How well do first-principles methods describe KAuO2 (Pmmm)?

### Density
| source | value | notes |
|---|---|---|
| r2SCANh | 7.07 g/cm³ | calculated |
| rev-vdW-DF2 | 6.98 g/cm³ | calculated |
| r2SCAN | 7.01 g/cm³ | calculated |
| HSE06 | 6.83 g/cm³ | calculated |
| PBE | 6.56 g/cm³ | calculated |
| r2SCAN+rVV10 | 7.23 g/cm³ | calculated |
| experiment | 7.06 g/cm³ | X-ray powder diffraction |

### Volume
| source | value | notes |
|---|---|---|
| rev-vdW-DF2 | 15.94 Å³/atom | calculated |
| r2SCAN | 15.87 Å³/atom | calculated |
| r2SCANh | 15.75 Å³/atom | calculated |
| PBE | 16.97 Å³/atom | calculated |
| HSE06 | 16.3 Å³/atom | calculated |
| r2SCAN+rVV10 | 15.38 Å³/atom | calculated |
| experiment | 15.75 Å³/atom | diffraction |